Relaxed structures from a DFT study of interstitial Cr in TiO2 (P42/mnm)

They can include metastable forms and reference structures, such as a clean host or a free molecule. Learned potentials proposed many of the starting structures, and made any amorphous part.

A periodic cell (CrO52Ti26), relaxed in HSE06 with forces of up to 0.12 eV/Å left:
79
Lattice="9.1927 0 -2.9531 0 4.5963 -8.8593 4.5963 9.1927 0" pbc="T T T"
Ti 6.883 6.964 -10.362
O 10.148 12.926 -10.383
O 10.128 8.329 -10.312
O 8.322 10.008 -10.348
Ti 11.553 11.417 -10.33
O 8.218 5.508 -10.207
Ti 4.906 4.536 -8.86
Cr 2.254 4.567 -8.868
Ti 9.266 4.635 -8.867
O 3.216 7.776 -8.856
O 7.794 7.81 -8.853
Ti 9.19 9.189 -8.866
O 5.954 10.57 -8.864
O 12.432 12.348 -8.868
O 5.981 6.044 -8.849
O 10.594 6.02 -8.842
O 1.257 6.173 -8.848
Ti 4.674 9.241 -8.846
O 10.587 10.624 -8.842
O 7.988 12.26 -8.831
O 1.029 3.816 -7.455
O 3.532 5.363 -7.521
O 8.306 5.493 -7.398
Ti 2.335 7.048 -7.357
O 5.508 8.318 -7.367
O 10.126 8.303 -7.372
O 3.685 10.058 -7.37
O 12.878 10.061 -7.353
Ti 11.588 11.441 -7.397
O 5.564 3.745 -7.331
Ti 6.95 6.923 -7.348
Ti 11.455 6.861 -7.328
O 8.307 10.014 -7.349
Ti 6.943 11.397 -7.306
O 7.793 3.193 -5.903
Ti 4.545 4.555 -5.889
Ti 9.144 4.555 -5.935
O 5.966 6.037 -5.939
O 10.581 6.022 -5.903
O 3.22 7.768 -5.897
O 7.806 7.767 -5.907
Ti 4.64 9.143 -5.87
Ti 9.254 9.191 -5.911
O 10.562 10.612 -5.919
O 3.224 3.218 -5.82
O 5.914 10.573 -5.81
Ti 2.288 2.263 -4.468
O 5.473 3.721 -4.462
O 10.107 3.745 -4.455
O 12.781 10.091 -4.523
Ti 6.813 2.287 -4.412
O 0.901 3.714 -4.412
O 3.686 5.49 -4.438
O 8.283 5.47 -4.428
Ti 6.85 6.853 -4.444
Ti 11.527 6.901 -4.422
O 5.494 8.294 -4.406
O 10.081 8.303 -4.395
O 8.291 10.068 -4.42
O 7.803 3.154 -2.965
Ti 4.597 4.658 -2.954
Ti 9.196 4.655 -2.97
O 5.959 5.974 -3.031
O 7.808 7.759 -2.995
Ti 9.105 9.119 -2.983
Ti 8.966 0.142 -2.925
O 1.388 1.426 -2.925
O 5.953 1.443 -2.933
O 3.225 3.182 -2.934
O 10.589 5.984 -2.944
O 3.225 7.754 -2.919
O 12.369 7.756 -2.948
Ti 4.646 9.223 -2.891
Ti 2.311 2.45 -1.527
O 5.501 3.731 -1.482
O 3.685 5.476 -1.477
Ti 6.918 6.825 -1.461
O 5.578 8.439 -1.388
O 3.533 0.756 -1.344

A periodic cell (CrO52Ti26), relaxed in DD-RSH-CAM with forces of up to 0.14 eV/Å left:
79
Lattice="9.1927 0 -2.9531 0 4.5963 -8.8593 4.5963 9.1927 0" pbc="T T T"
Ti 6.852 6.993 -10.366
O 10.16 12.904 -10.386
O 8.231 5.51 -10.272
O 10.096 8.331 -10.322
O 8.33 10 -10.341
Ti 11.511 11.378 -10.289
Ti 4.934 4.516 -8.871
Cr 2.287 4.574 -8.874
O 6.003 6.035 -8.861
O 1.289 6.151 -8.934
O 3.263 7.842 -8.945
O 7.795 7.798 -8.852
O 5.954 10.606 -8.856
O 8.004 12.27 -8.861
O 12.415 12.343 -8.867
Ti 9.304 4.666 -8.844
O 10.58 6.005 -8.761
Ti 4.62 9.221 -8.85
Ti 9.171 9.168 -8.844
O 10.612 10.603 -8.836
O 0.972 3.906 -7.519
O 3.566 5.343 -7.524
O 8.299 5.484 -7.392
Ti 2.31 6.999 -7.357
O 5.505 8.323 -7.371
O 10.129 8.294 -7.36
O 3.709 10.061 -7.357
Ti 6.91 11.402 -7.371
Ti 11.622 11.464 -7.378
O 5.568 3.731 -7.332
Ti 6.933 6.915 -7.343
O 8.341 9.992 -7.349
O 12.916 10.082 -7.322
O 3.2 3.181 -5.863
O 7.795 3.19 -5.89
Ti 4.506 4.528 -5.908
Ti 9.148 4.605 -5.907
O 5.965 6.034 -5.943
O 10.589 6.012 -5.881
O 7.794 7.762 -5.91
Ti 4.66 9.155 -5.874
Ti 9.24 9.208 -5.918
O 10.588 10.603 -5.905
O 3.276 7.813 -5.789
O 5.973 10.566 -5.784
O 5.456 3.7 -4.472
O 10.097 3.747 -4.459
O 3.689 5.469 -4.454
Ti 6.86 6.841 -4.451
Ti 11.451 6.861 -4.477
O 12.801 10.079 -4.464
Ti 2.267 2.263 -4.411
Ti 6.788 2.324 -4.422
O 0.883 3.714 -4.429
O 8.289 5.475 -4.433
Ti 2.332 6.948 -4.438
O 5.506 8.305 -4.368
O 10.078 8.292 -4.39
O 8.311 10.068 -4.41
O 5.955 5.96 -3.061
O 3.211 3.187 -2.955
O 7.783 3.178 -2.97
Ti 4.573 4.665 -2.962
O 7.804 7.759 -2.998
Ti 9.096 9.112 -2.981
Ti 8.81 0.06 -2.929
O 1.398 1.42 -2.943
O 5.968 1.444 -2.927
Ti 9.2 4.616 -2.927
O 10.601 5.973 -2.938
O 3.223 7.763 -2.892
O 12.364 7.766 -2.932
Ti 4.669 9.22 -2.91
Ti 2.298 2.483 -1.467
O 5.516 3.752 -1.49
O 3.709 5.499 -1.49
Ti 6.902 6.805 -1.483
O 3.566 0.744 -1.34
O 5.559 8.463 -1.331
